First-principles data

| crystal | symmetry | case | theory | volume [A^3/atom] | expt. |
|---|---|---|---|---|---|
| Lu2O3 | #167 | - | MACE-MPA-0 (machine-learned potential) | 13.6 | Lu2O3 (I213): volume = 14.02 Å³/atom (diffraction) |
| TiWN | #8 | -0.75% biaxial strain in the (001) plane | PET-OMAD-S (machine-learned potential) | 11.8 | - |
| cubic PbHfO3 | Pm-3m | - | revPBE | 14.6 | PbHfO3 (Pbam): volume = 13.97 Å³/atom (diffraction) |
| LiTlGe | P63mc | - | PET-MAD-S 1.6 (machine-learned potential) | 22.2 | - |